{"formula": "LiBiSe2", "sg": "R-3m", "xc": "HSEsol", "net magnetization [μ_B/atom]": 0.00}
{"formula": "V6ReSi", "sg": "Pm-3", "xc": "DFT (r2SCAN)", "average volume per atom [Å3/atom]": 13.2}
{"formula": "CsPbI3", "sg": "P4/mbm", "xc": "hybrid DFT (HSE06)", "theoretical bandgap energy [eV]": 1.95}
{"formula": "Tl2HgF6", "sg": "P4mm", "xc": "DFT (r2SCAN)", "net magnetization [μ_B/atom]": 0.00}
{"formula": "InCl", "sg": "P4/nmm", "xc": "hybrid DFT (HSE06)", "theoretical bandgap energy [eV]": 2.15}
{"formula": "MnNi3P", "sg": "P4/nmm", "xc": "r2SCAN+rVV10", "density ρ [g/cc]": 7.65, "energy relative to the most stable decomposition products [meV per atom]": 118, "cohesive energy of the solid [eV per atom]": 4.71, "density of states at the Fermi level [per eV per atom]": 1.06}
{"formula": "MnSnF6", "sg": "R-3", "xc": "r2SCAN+U", "density ρ [g/cc]": 4.13, "energy relative to the most stable decomposition products [meV per atom]": -93, "observed": "density 3.98 g/cm³ (LiSbF6 type, pycnometry)"}
{"formula": "AgMnCl4", "sg": "R-3", "xc": "r2SCAN+U", "formation energy per atom [eV per atom]": -1.02}
{"formula": "O3-NaScO2", "xc": "PBE0", "net magnetization [μ_B/atom]": 0.00}
{"formula": "K4PdSn4", "sg": "C2/c", "xc": "DFT (PBE)", "formation energy per atom [eV per atom]": -0.35}
{"formula": "ThGe2O6", "sg": "C2/m", "xc": "DD-r2SCANH with spin-orbit coupling", "Eg^dir − Eg (DD-r2SCANH) [eV]": 0.05}
{"formula": "MnCoRhGe", "sg": "F-43m", "case": "transition: Curie", "xc": "PBE force theorem", "force-theorem Weiss temperature [K]": 906, "energy width of the spin-wave dispersion within the force-theorem approach [meV]": 452, "spin-wave stiffness D from the magnetic force theorem [meV Å²]": 628}
{"formula": "Cs2As3", "sg": "Fmmm", "xc": "r2SCAN+rVV10", "bulk modulus B [GPa]": 15}
{"formula": "MgIrPdGa", "sg": "F-43m", "xc": "DFT (r2SCAN)", "net magnetization [μ_B/atom]": 0.00}
{"formula": "KMg2NiH8", "sg": "P-3m1", "xc": "DFT (r2SCAN)", "net magnetization [μ_B/atom]": 0.03}
{"formula": "Na4UO5", "sg": "I4/m", "xc": "DFT (r2SCAN)", "formation energy per atom [eV per atom]": -2.53, "observed": "formation enthalpy -2457 kJ/mol (298.15 K, assessed value quoted from a thermodynamic review)"}
{"formula": "Fe3Br6Cl2", "sg": "P1", "xc": "DFT (r2SCAN)", "net magnetization [μ_B/atom]": 0.55}
{"formula": "La2GaMoO6", "sg": "P21/c", "xc": "DFT (r2SCAN)", "density ρ [g/cc]": 7.12, "energy relative to the most stable decomposition products [meV per atom]": 57, "cohesive energy of the solid [eV per atom]": 6.21}
{"formula": "Co8Ni3Cu3", "sg": "P4/mmm", "case": "double counting: fixed, kelvin: 300", "xc": "PBEsol+DMFT at 300 K with a fixed double counting, paramagnetic", "DMFT bandgap Eg in the PM phase [eV]": 0.0, "mass renormalisation factor within DMFT": 2.6, "electronic specific heat coefficient γ per formula unit from dynamical mean-field theory [mJ/(mol K²)]": 244.0, "maximum persistent local magnetic moment along one axis in the paramagnetic state (DMFT) [μB]": 0.7, "largest DMFT instantaneous local moment m_inst along the spin quantisation axis [μB]": 1.64}
{"formula": "EuYbAs", "sg": "R3m", "xc": "DFT (r2SCAN)", "theoretical bandgap energy [eV]": 0.00}
{"formula": "Mg2NCl", "sg": "R-3m", "xc": "evGW0 from r2SCAN", "minimum direct band gap (evGW0) [eV]": 4.58}
{"formula": "Cs2KOsO6", "sg": "P1", "xc": "DFT (r2SCAN)", "formation energy per atom [eV per atom]": -1.36}
{"formula": "CoSiTe3", "sg": "R-3", "xc": "r2SCAN+rVV10", "net magnetization [μ_B/atom]": 0.00}
{"formula": "Sc2Pt5Be2Al", "sg": "P4/mbm", "xc": "DFT (r2SCAN)", "density ρ [g/cc]": 12.75, "energy relative to the most stable decomposition products [meV per atom]": -14, "cohesive energy of the solid [eV per atom]": 5.89, "density of states at the Fermi level [per eV per atom]": 0.39}